First-principles data

compound, symmetry, case, theory, remark, result, experiment
orthorhombic Ge2N2O(110) surface, Cmc21, film 4.9 angstroms in thickness, LDA, -, calculated bandgap energy 1.94 eV, -
monoclinic In6As2SbP3, Cm, -, revPBE, doubtful: it includes the strain energy of another functional's geometry, ΔH_mix relative to In3AsSb2 (Cmc21) and In3AsP2 (Cmc21) 27.67 meV per atom, -
cubic Cu2O (dicopper oxide), Pn-3m, -, r²SCAN, -, mean atomic volume 12.9 Å³/atom, volume 12.97 Å³/atom (diffraction)
HfMoN2, P-6m2, "neutral Hf-on-Mo antisite, 36-atom cell, from the pure elements", r²SCAN, -, E_form -4.46 eV, -
willemite-II trisilicon tetranitride, -, "neutral N_i, in the nitrogen-rich limit, using a cell of 28 atoms", PBE, doubtful: it includes the strain energy of another functional's geometry, E_form 4.99 eV, -
tetragonal BeTa2(101) surface, I4/mcm, film 5.6 angstroms in thickness, PBEsol, -, electronic DOS in a window of about ±0.2 eV centered on the Fermi energy 1.145 states/eV per atom, -
rhombohedral ordered In0.5Ga0.5S0.5Se0.5, R3m, "two-dimensional crystal, layer count 3", PBE, doubtful, electron affinity χ 5.38 eV, -
MoSi2-type Hf2Cu(110) surface, I4/mmm, film 6.6 angstroms in thickness, LDA, -, average nearest-neighbor distance ⟨dNN⟩ 2.673 Å; slab thickness between the outermost nuclei 4.281 Å; shortest nearest-neighbor distance 2.658 Å, -
trigonal NbSnS4, P-3m1, "Ga_Sn, 1/4 substitution", r2SCAN+D3(BJ), -, length of lattice vector a 3.496 Å; unit-cell edge length c 11.51 Å; average distance from the dopant site to its 6 nearest neighbors 2.448 Å; per-atom volume change ΔV/V0 -3.590 %, -
zincblende zinc telluride(110) surface, -, film 6.5 angstroms in thickness, HSE06@PBE, -, "calculated direct gap Eg,dir 2.555 eV", "bulk ZnTe (cubic, F-43m): band gap 2.26 eV (300 K)"
orthorhombic ZrPtGe2(100) surface, Pmn21, film 4.1 angstroms in thickness, PBE, -, average nearest-neighbor distance ⟨dNN⟩ 2.648 Å; slab thickness between the outermost nuclei 2.997 Å; shortest nearest-neighbor distance 2.618 Å, -
NbReB4, P-6m2, "neutral B vacancy (site 1 of 6), 48-atom cell, from the pure elements", MACE-MPA-0 (machine-learned potential), -, E_form 2.14 eV, -
PdNi, R-3m, -, PBEsol, "doubtful: the k-mesh, or the interpolation on it, may be too coarse", maximum spin magnetic moment on a single atom 0.807 μ_B, -
hexagonal close-packed osmium, -, -, PBEsol, -, length of lattice vector a 2.729 Å; unit-cell edge length c 4.311 Å, "a = 2.735, c = 4.318 Å (hcp)"
α-copper indium selenide(110) surface, -, film 6.2 angstroms in thickness, PBE, -, electron affinity χ 4.35 eV, CuInSe2 (I-42d): electron affinity 4.6 eV
orthorhombic Ta2WReS8, Pmm2, "neutral V_S (next to 2 Ta and 1 W), 24-atom supercell, elemental reference states", rev-vdW-DF2, -, E_form 3.34 eV, -
triclinic Mg3Zn4S6Se, P1, "neutral V_Zn (site 1 of 4), 28-atom supercell", PBE, "doubtful: the moment doesn't fit the electron count, so bands are partly filled on this k-mesh", net spin magnetisation per cell 0.847 μ_B; maximum spin magnetic moment on a single atom 0.324 μ_B, -
tetragonal K2Na2OCl2, I4/mmm, -, r²SCAN, -, calculated bandgap energy 1.63 eV, -
GaBNAs, P-6m2, -, optB88-vdW, -, mean atomic volume 16.7 Å³/atom, -
rhombohedral Pt2Bi3Sb(0001) surface, R-3, film 11.9 angstroms in thickness, optB88-vdW, -, electronic DOS in a window of about ±0.2 eV centered on the Fermi energy 0.621 states/eV per atom, -
orthorhombic CuSn4(110) surface, Ccce, film 11.1 angstroms in thickness, PBEsol, -, E_surf 0.57 J/m², -
GeSi2N4, P21/m, "neutral Ge vacancy, 28-atom cell", vdW-DF-cx, "doubtful: the moment doesn't fit the electron count, so bands are partly filled on this k-mesh", net spin magnetisation per cell 3.75 μ_B; maximum spin magnetic moment on a single atom 0.813 μ_B, -
trigonal MoVS2Te2, P3m1, "neutral v_Te (next to 3 Mo), 24-atom supercell", PBE+D3(BJ), -, average outward displacement of the defect's nearest neighbors -0.062 Å; largest atomic shift in the host crystal 0.080 Å, -
hexagonal Li3Ag(0001) surface, P63/mmc, film 9.3 angstroms in thickness, RPBE, doubtful, electronic DOS in a window of about ±0.2 eV centered on the Fermi energy 0.240 states/eV per atom, -
Sn2GeSiO8, Imm2, -, r2SCAN+D3(BJ), doubtful: it includes the strain energy of another functional's geometry, E_form -2.10 eV atom⁻¹, -
rhombohedral ordered HfNCl0.5Br0.5, R3m, "two-dimensional crystal, layer count 2", r2SCAN+rVV10, -, calculated bandgap energy 2.23 eV, -
Ti3SiO8, P-4m2, -, PBEsol, -, length of lattice vector a 5.734 Å; unit-cell edge length c 8.149 Å, -
HfO2, Pca21, "Ti substituting for Hf, 1 in 8", r²SCAN, doubtful: it includes the strain energy of another functional's geometry, substitutional energy 1.84 eV, -
CsCl-type caesium iodide(110) surface, -, film 15.9 angstroms in thickness, PBE+D3(BJ), -, ionisation energy 4.92 eV, CsI (Pm-3m): ionisation energy 6.4 eV (photoemission threshold)
orthorhombic HfTiN, Pmn21, -, SevenNet-l3i5 (machine-learned potential), -, bulk modulus B 187 GPa, -
tetragonal LaRhSi3, I4mm, "neutral Si_i, 25-atom supercell", r²SCAN, -, electronic DOS in a window of about ±0.4 eV centered on the Fermi energy 0.331 states/eV per atom, -
rhombohedral ScZnInO4(11-20) surface, R3m, film 3.4 angstroms in thickness, LDA, doubtful: it includes the strain energy of another functional's geometry, E_surf 1.07 J/m², -